Computed values

crystal	symmetry	system	functional	remark	E$_{f}$ [eV per atom]	expt.
AgInSi	I4mm	-	rev-vdW-DF2	-	0.3	-
SiS$_{2}$	P2$_{1}$/c	-	r2SCAN+D3(BJ)	doubtful: it includes the strain energy of another functional's geometry	-0.8	SiS2 (Ibam): formation enthalpy = -250 kJ/mol (298 K, thermochemical tables)
Cd$_{2}$AsCl	R3m	-	PBE+D3	doubtful: it includes the strain energy of another functional's geometry	-0.4	-
BaCd$_{2}$S$_{3}$	Cmmm	-	PET-MAD-S 1.6 (machine-learned potential)	-	-1.2	-
SiGe	P3m1	-	DFT (r2SCAN)	-	0.0	-
NiCu$_{3}$Al$_{4}$	Pmmm	-	TPSS	doubtful: it includes the strain energy of another functional's geometry	-0.3	-
tetragonal La2CoO4	I4/mmm	spins ferromagnetic	DFT (PBE)	-	-2.6	-
B$_{2}$NP	P3m1	-	PET-OMat-S (machine-learned potential)	-	-0.3	-
InGaN$_{2}$	P3m1	-	DFT (PBEsol)	-	-0.2	-
CsRu$_{2}$O$_{6}$	Fd-3m	-	MACE-MPA-0 (machine-learned potential)	-	-1.2	-
orthorhombic LaYO3	Pnma	started as Pna21	MACE-MPA-0 (machine-learned potential)	-	-3.6	-
Zr$_{3}$TiS$_{4}$Se$_{4}$	P3m1	-	DFT (PBEsol)	doubtful: it includes the strain energy of another functional's geometry	-1.4	-